compound & symmetry & system & expt. & functional & remark & result \\
\hline
Sc2AlN3 & P4/mmm & - & - & PET-MAD-S 1.6 (machine-learned potential) & - & G_Hill 176.6 GPa; VRH-averaged elastic modulus E 412.7 GPa; C11 456.2 GPa; C12 51.37 GPa; C13 111.6 GPa; C33 405.5 GPa \\
Al6AsN3P2 & P3m1, No. 156 & - & - & MACE-MPA-0 (machine-learned potential) & - & G_Hill 43.92 GPa; VRH-averaged elastic modulus E 116.7 GPa; C11 156.8 GPa; C12 82.00 GPa; C13 82.45 GPa; C33 223.7 GPa \\
AlAsGa2P2 & I-4m2, No. 119 & - & - & MACE-MPA-0 (machine-learned potential) & - & G_Hill 41.58 GPa; VRH-averaged elastic modulus E 106.7 GPa; C11 145.8 GPa; C12 35.98 GPa; C13 63.98 GPa; C33 119.6 GPa \\
NiSbY & F-43m, No. 216 & - & - & PBEsol & - & G_Hill 62.11 GPa; VRH-averaged elastic modulus E 154.6 GPa; C11 207.8 GPa; C12 47.71 GPa; C44 52.38 GPa \\
C2HfSi & R3m, No. 160 & - & - & PET-OMAD-S (machine-learned potential) & - & G_Hill 54.04 GPa; VRH-averaged elastic modulus E 146.2 GPa; C11 285.0 GPa; C12 94.31 GPa; C13 100.5 GPa; C33 334.7 GPa \\
I2Mg & R-3m, No. 166 & - & - & revPBE+D3 & - & G_Hill 14.03 GPa; VRH-averaged elastic modulus E 35.08 GPa; C11 59.53 GPa; C12 17.08 GPa; C13 8.76 GPa \\
rock salt GeTe & - & - & GeTe (R3m): shear modulus 23.4 GPa (ultrasonic pulse-echo time of flight), Young's modulus 50.9 GPa (resonant ultrasound spectroscopy at room temperature) & PBE & - & G_Hill 41.20 GPa; VRH-averaged elastic modulus E 96.13 GPa; E − E(R3m) 22.20 meV/atom \\
HgTe & F-43m & - & shear modulus 14.6 GPa (290 K, Hill average from single-crystal stiffnesses), Young's modulus 39.4 GPa (290 K, Hill average from single-crystal stiffnesses), C11 54.8 GPa (zincblende, 290 K), C12 36.6 GPa (zinc blende, 300 K), C44 21.1 GPa (zinc blende, 300 K), Poisson's ratio 0.35 (290 K, Hill average from single-crystal stiffnesses) & PBE & - & G_Hill 13.28 GPa; VRH-averaged elastic modulus E 35.34 GPa; C11 44.81 GPa; C12 29.72 GPa; C44 19.39 GPa; νH 0.331 \\
ordered Ba0.5Sr0.5HfO3 & P4/mmm, No. 123 & - & - & PET-OMat-S (machine-learned potential) & - & G_Hill 98.19 GPa; VRH-averaged elastic modulus E 244.5 GPa; C11 320.5 GPa; C12 80.88 GPa; C13 78.53 GPa; C33 321.7 GPa \\
Cs2NaFeF6 & Fm-3m & - & - & CHGNet 0.3.0 (machine-learned potential) & - & G_Hill 12.53 GPa; VRH-averaged elastic modulus E 33.48 GPa; C11 44.44 GPa; C12 28.75 GPa; C44 17.16 GPa; νH 0.336 \\
Hf2O6PbSr & Fm-3m, No. 225 & - & - & PBEsol & - & G_Hill 97.89 GPa; VRH-averaged elastic modulus E 248.3 GPa; C11 364.7 GPa; C12 85.49 GPa; C44 76.94 GPa \\
Hf2Ti2VN5 & C2/m & - & - & MACE-MPA-0 (machine-learned potential) & - & G_Hill 128.1 GPa; VRH-averaged elastic modulus E 325.9 GPa; νH 0.272; vL (polycrystal) 6.688 km/s; shear sound speed (polycrystalline) 3.743 km/s; θD from elastic constants 568.0 K \\
O4TaV & Cmmm, No. 65 & on the lattice of CrTaO4 & - & MACE-MPA-0 (machine-learned potential) & - & G_Hill 73.21 GPa; VRH-averaged elastic modulus E 196.7 GPa; νH 0.343; vL (polycrystal) 6.499 km/s; shear sound speed (polycrystalline) 3.174 km/s; θD from elastic constants 473.5 K \\
O8Ti2VZr & Cm, No. 8 & - & - & PET-OMat-S+D3(BJ) (machine-learned potential) & - & G_Hill 47.08 GPa; VRH-averaged elastic modulus E 128.7 GPa; νH 0.367; vL (polycrystal) 7.496 km/s; shear sound speed (polycrystalline) 3.440 km/s; θD from elastic constants 494.3 K \\
CoCu2Pt & Cmmm, No. 65 & - & - & EAM (force field) & - & G_Hill 52.75 GPa; VRH-averaged elastic modulus E 143.5 GPa; νH 0.360; vL (polycrystal) 4.258 km/s; shear sound speed (polycrystalline) 1.988 km/s; θD from elastic constants 292.3 K \\
AsGaIn2Sb2 & Imm2, No. 44 & - & - & MACE-MPA-0 (machine-learned potential) & - & G_Hill 20.66 GPa; VRH-averaged elastic modulus E 53.87 GPa; νH 0.304; empirical-model Hv 3.119 GPa; vL (polycrystal) 3.693 km/s; shear sound speed (polycrystalline) 1.960 km/s \\
ordered Hf0.5Zr0.5S2 & P21/m, No. 11 & - & - & PBEsol & - & G_Hill 41.14 GPa; VRH-averaged elastic modulus E 105.8 GPa; νH 0.287; vL (polycrystal) 4.932 km/s; shear sound speed (polycrystalline) 2.697 km/s \\
AgInO & P4/mmm, No. 123 & - & - & SevenNet-l3i5 (machine-learned potential) & - & G_Hill 11.92 GPa; VRH-averaged elastic modulus E 33.07 GPa; C11 51.19 GPa; C12 38.67 GPa; C13 44.93 GPa; C33 117.1 GPa \\
NiAs-type NbS & - & - & - & PET-OMAD-S (machine-learned potential) & doubtful: it relaxed to a cell whose proportions differ from the given one's by over 8% & G_Hill 75.32 GPa; VRH-averaged elastic modulus E 198.1 GPa; C11 282.0 GPa; C12 109.8 GPa; C13 133.5 GPa; C33 292.9 GPa \\
AuBaBi & P63/mmc, No. 194 & on the lattice of BaAgBi & - & PBEsol & - & G_Hill 23.91 GPa; VRH-averaged elastic modulus E 60.37 GPa; C11 98.38 GPa; C12 46.43 GPa; C13 20.28 GPa; C33 47.69 GPa \\
GeSc2Te4 & R-3m, No. 166 & - & - & rVV10 & - & G_Hill 19.36 GPa; VRH-averaged elastic modulus E 48.80 GPa; C11 71.84 GPa; C12 19.92 GPa; C13 18.61 GPa \\
Y3GaO6 & R3 & - & - & SevenNet-0 (machine-learned potential) & - & G_Hill 57.21 GPa; VRH-averaged elastic modulus E 151.2 GPa; C11 253.1 GPa; C12 134.6 GPa; C13 93.76 GPa; C33 165.4 GPa \\
Br2IRbSr & P4/mmm, No. 123 & - & - & PBE+D3(BJ) & - & G_Hill 8.00 GPa; VRH-averaged elastic modulus E 20.82 GPa; C11 45.13 GPa; C12 5.36 GPa; C13 4.37 GPa \\
NTi & P63/mmc, No. 194 & - & NTi (Fm-3m): Young's modulus 450 GPa (298 K); NTi (cubic, Fm-3m): shear modulus 192 GPa & MACE-MPA-0 (machine-learned potential) & - & G_Hill 181.3 GPa; VRH-averaged elastic modulus E 442.7 GPa; C11 565.7 GPa; C12 145.2 GPa; C13 98.31 GPa; C33 565.3 GPa \\